Computed values

DFT-r2SCAN predicts that niobium diboride in I4_1/amd, No. 141 has a magnetic moment of 0.0 μB/atom.

r²SCAN+rVV10 gives CsPd4Bi5 in P-6m2 a highest plasma frequency of any direction of 4.47 eV and a difference between the highest and the lowest plasma frequency of 3.11 eV.

r²SCAN+rVV10 gives sodium tetrachloropalladate in P4/mmm, No. 123 a static dielectric constant of 7.

DFT-HSE06 gives Sn2SeI2 in R-3m a calculated band gap of 1.1 eV.

vdW-DF-cx gives Tm2PtO2Se2Cl2 in P-3m1, No. 164 a density of 7.31 g/cm³ and an energy above competing phases of 17 meV/atom.

r²SCAN+rVV10, for the best-conducting or the mean polarisation gives BaMg4Si2 in P4_2/mnm, No. 136 (remark: above a zero of ε1 at 0.93 eV that is too damped to count) an energy of the lowest plasmon for the best-conducting or the mean polarisation of 11.88 eV.

DFT-r2SCAN predicts that Ti2TaAu in P4/mmm has a magnetic moment of 0.0 μB/atom.

DFT-PBEsol gives NiPtGe in P4/nmm a resistivity at 300 K of 12 μΩ cm.

DFT-r2SCAN gives NiZn3 in Fm-3m, No. 225 a share of sunlight that a flat surface absorbs of 32 %, a plasmonic quality −ε1/ε2 at 633 nm of 0.31, a reflectance at 633 nm of 45 %, a transmittance of daylight through a film 10 nm thick of 41 %, a contrast of the reflectance between polarisations at 633 nm of 0 points and a mean ε2 of the transitions between bands from 800 to 2500 nm of 4.8.

DFT-r2SCAN gives Pd3P in Pnma, No. 62 a density of 9.92 g/cm³, an energy above competing phases of -52 meV/atom, a cohesive energy of 4.43 eV/atom and a states at Fermi level of 0.32 per eV per atom. Experiment gives it a density of 10.275 g/cm³ (x-ray).

vdW-DF-cx gives LiHCl2 in R-3m, No. 166 a volume of 18 Å³/atom.

an optimally tuned hybrid (PBE-based, with a spin-orbit correction) gives Sr2GaSbO6 in I4/m a calculated excess of the least direct gap over the band gap, by the optimally tuned hybrid of 0.00 eV.

r²SCAN+rVV10 gives ZrOSe in Pnma, No. 62 a density of 5.64 g/cm³ and a cohesive energy of 6.49 eV/atom.

DFT-r2SCAN predicts that Cs2Au in I4/mcm, No. 140 has a volume of 55 Å³/atom.

DFT-HSE06 gives AgCl in Pm-3m a calculated band gap of 2.0 eV. In the lab, AgCl (Fm-3m) shows a band gap of 3.0 eV.

isotropic Eliashberg theory in r²SCAN predicts that Y4B5C4 in Immm, No. 71 has a superconducting temperature by isotropic Eliashberg theory of 6.4 K.